Within RPBE, silicon diselenide (SiSe2) (P3121, no. 152) (-1% (0001) biaxial strain) is found to have an average volume per atom of 28 Å3/atom. When unstrained SiSe2 (Ibam) is measured, the volume is 28.28 Å³/atom (diffraction).

Within DFT (PBE), Al4AsN3 (Amm2, no. 38) is found to have an average volume per atom of 13 Å3/atom.